Simulation summary

| Compound | Symmetry | System | experiment | Theory | Remark | Result |
|---|---|---|---|---|---|---|
| Ag2HgI4 (silver tetraiodomercurate(II)) | I-42m, No. 121 | - | Ag2HgI4 (I-4): band gap = 2.45 eV (nanostructure, diffuse reflectance) | GW (G0W0 from PBE) | - | calculated band gap 2.4 eV |
| ordered W0.5Mo0.5SSe | P2/m, No. 10 | sheet, layer count 1 | - | MS1 | doubtful | electron affinity 4.2 eV |